Simulation summary

Crystal	Space group	experimental value	Method	Calculated electronic band gap [eV]
Ba2CaHgO4	P4/mmm	-	DFT-HSE06	1.94
pyrochlore mercury pyroantimonate	-	-	DFT-HSE06	1.48
AuBiCs2K2	Pmn2_1	-	r²SCAN+rVV10	0.87
K4Hf3Sn2S10	P-1	-	DFT-HSE06	1.60
cubic magnesium dioxide	-	MgO2 (Pa-3): optical gap 4.41 eV (nanostructure, UV-Vis absorption)	r²SCANh	5.99
Cl4IK2Pd	P2_1/c	-	HSEsol	1.69
Co2Sc3F15	Pm	-	r²SCAN+U	2.25
I7Tl	P4/mbm	-	DFT-HSE06	1.37